At the HSE06 hybrid DFT level, orthorhombic ordered In0.5Al0.5P (No. 59) shows an electronic density of states near the Fermi level (within about 0.2 eV) of 0.313 states/eV per atom. According to MACE-MPA-0 (machine-learned potential), tetragonal La6InAgZn4 (No. 139) has a min. optical phonon freq. at Γ (imag. as negative) of 26.88 cm-1. Measurements on unstrained Cd0.5Zn0.5Se (alloy, F-43m) find a band gap of 2.1 eV (experimental value quoted from Adachi's 2009 compilation). According to DD-RSH-CAM, rhombohedral ordered Cd0.5Zn0.5Se (No. 160) (-1% biaxial strain parallel to (0001)) has a computed Eg^dir of 1.929 eV. According to r2SCAN+D3(BJ)-ATM, trigonal CsHgInBr6 (No. 149) has a min. optical phonon freq. at Γ (imag. as negative) of 28.25 cm-1, an average high-frequency dielectric constant of 3.178 and a n∞ (orientational average) of 1.783. At the r2SCAN+rVV10 level, monoclinic TiCr5 (No. 12) shows an electronic density of states near the Fermi level (within about 0.2 eV) of 0.620 states/eV per atom. At the MACE-MPA-0 (machine-learned potential) level, CsMg4Sb3 (P4/mmm) shows a formation energy from the elements of -0.48 eV/atom. At the HSE12s level, orthorhombic Ca2ZnAl (No. 63) shows a volume of 26.0 A^3/atom. At the r2SCAN meta-GGA level, Cd2Zn2Se3Te (Pm) (+2.25% shear strain between [001] and [010]) shows a strain energy per atom of 0.812 meV per atom and a σ_shear of 0.426 GPa.